We ran SOGGA on the point defect V_Zr (q = 0) in Mg3Zr (P4/mmm, No. 123) (48-atom simulation cell) and found that its DOS within ~0.4 eV of EF is 0.647 states/eV per atom. We ran HSE06 on TbAl2Si2 (P-3m1, No. 164) and found that its calculated VBM–CBM gap is 0.00 eV. When the (010) surface plane of TaRhP (Pnma, No. 62) (7.5-Å-thick slab) is calculated with r²SCAN+SOC, the DOS within ~0.2 eV of EF is 0.632 states/eV per atom. When SrCuTeF (P4/nmm, No. 129) is calculated with r2SCAN, the unit-cell edge length a is 4.241 Å and the unit cell dimension c is 9.202 Å. Experiment gives it a = 4.247, c = 9.2 Å (diffraction cell quoted from ICSD entry 183708). When the (10-10) surface plane of Au7In6Sb2 (P-3m1, No. 164) (7.9-Å-thick slab) is calculated with r²SCAN+SOC, the work function Φ is 4.50 eV. When Be substituting for Al (site 1 of 2) in D022 NbAl3 (I4/mmm) (3.7% Be) is calculated with AM05, the DOS within ~0.4 eV of EF is 0.215 states/eV per atom. We ran PBEsol on the (100) surface plane of Sr5CaZn6 (Cmmm, No. 65) (8.0-Å-thick slab) and found that its DOS within ~0.2 eV of EF is 0.877 states/eV per atom. When the point defect Nb_Ta (site 1 of 2) in TiTa2WN4 (P3m1, No. 156) (1 out of 8) is calculated with HISS, the DOS within ~0.4 eV of EF is 0.152 states/eV per atom. We ran PBEsol on the point defect Cd_Pb (q = 0) (site 3 of 4) in Pb4Cd3S7 (Cm, No. 8) (42-atom simulation cell) and found that its calculated largest energy gap near the Fermi level is 0.803 eV and its calculated gap between the highest occupied and lowest unoccupied levels is 0.803 eV. When CsBeF3 (P212121) is calculated with PET-MAD-S 1.6 (machine-learned potential) (remark: doubtful; without LO-TO splitting), the top zone-centre optical mode is 920 cm^-1. We ran HSE12+SOC on the point defect Cl_Se (next to 1 Nb and 2 Ti) in a sheet of Nb2TiSe6 (1 out of 18) and found that its DOS within ~0.4 eV of EF is 0.197 states/eV per atom. We ran r2SCAN on the (010) surface plane of Ba3Al2Ge4 (C2/m, No. 12) (8.7-Å-thick slab) and found that its work function Φ is 3.10 eV. When the point defect S_Se in Cd2GeSe4 (I-4, No. 82) (1 out of 20) is calculated with HSE06, the calculated largest energy gap near the Fermi level is 1.946 eV and the calculated gap between the highest occupied and lowest unoccupied levels is 1.946 eV. When Cu4Al (P213, No. 198) is calculated with r2SCAN, the unit-cell edge length a is 6.247 Å. When the point defect Sn_Bi in Rb2KAu3Bi2 (R-3m, No. 166) (1 out of 8) is calculated with r2SCAN, the unit-cell edge length a is 6.522 Å, the unit cell dimension c is 22.33 Å, the mean dopant–neighbour distance over the 3 closest atoms is 2.650 Å and the volume change per atom is 0.686 %. We ran PBEsol on the (110) surface plane of Y4AgIn (P4/mmm, No. 123) (7.5-Å-thick slab) and found that its work function Φ is 3.22 eV. We ran optB88-vdW on the (100) surface plane of TiCo5 (Cmmm, No. 65) (3.5-Å-thick slab) (remark: doubtful) and found that its work function Φ is 3.96 eV. When the point defect V_Al (q = 0) (site 1 of 3) in ordered BaMg0.5Zn1.5Al2 (P-4m2, No. 115) (30-atom simulation cell) is calculated with r2SCAN, the DOS within ~0.4 eV of EF is 0.513 states/eV per atom. When the (100) surface plane of Ag2CuInSe4 (I-42m, No. 121) (14.2-Å-thick slab) is calculated with r²SCAN+SOC, the DOS within ~0.2 eV of EF is 0.489 states/eV per atom. We ran r²SCAN+rVV10 on a two-dimensional crystal of TiMoSe4 (C2/m, No. 12) (2-layer) and found that its DOS within ~0.2 eV of EF is 0.552 states/eV per atom. We ran GAM on the point defect Ag_Pd (site 2 of 2) in BaPd3Ge (Imma, No. 74) (1 out of 18) (remark: doubtful: it includes the strain energy of another functional's geometry) and found that its substitution energy E_sub is 0.89 eV. We ran r2SCAN on TiAl3-type Pd3In and found that its unit-cell edge length a is 4.121 Å and its unit cell dimension c is 7.566 Å. Experiment gives it a = 4.1, c = 7.476 Å. We ran r2SCAN on InTeS (P21/c, No. 14) and found that its calculated VBM–CBM gap is 0.00 eV. When the (110) surface plane of orthorhombic Ti3Sn (10.0-Å-thick slab) is calculated with HSEsol, the DOS within ~0.2 eV of EF is 0.637 states/eV per atom. We ran r2SCAN on the point defect Pd_In in indium(III) sulfide (In2S3) (R-3c, No. 167) (6.25% Pd-doped) and found that its unit-cell edge length a is 6.577 Å, its unit cell dimension c is 17.64 Å, its mean dopant–neighbour distance over the 6 closest atoms is 2.499 Å and its volume change per atom is -1.280 %. We ran HSE06 on the (001) surface plane of Hf2NiC (Cmcm, No. 63) (5.1-Å-thick slab) and found that its calculated VBM–CBM gap is 0.00 eV. When AgSn5 (Cmmm, No. 65) is calculated with r2SCAN, the heat of formation is 0.24 eV atom⁻¹. When a two-dimensional crystal of PdSnSe4 (C2/m, No. 12) (2-layer) is calculated with HSE06+D3, the ionization potential is 6.01 eV. We ran HSE06 on a neutral Pd-on-Pt antisite in Ba4PtPd2 (I-42d) (28-atom cell, from the pure elements) (remark: doubtful: it includes the strain energy of another functional's geometry) and found that its E_form is 0.44 eV. We ran MGGAC on the (11-20) surface plane of Ti3VC2P2 (P3m1, No. 156) (7.8-Å-thick slab) and found that its work function Φ is 4.32 eV. When the (010) surface plane of Pt5Ni (Cmmm, No. 65) (11.6-Å-thick slab) is calculated with PBEsol+DMFT, the calculated VBM–CBM gap is 0.00 eV. We ran HISS+SOC on a two-dimensional crystal of Ga3TeSeS (Cm, No. 8) (2-layer) (remark: doubtful) and found that its average electron effective mass is 0.39 m0.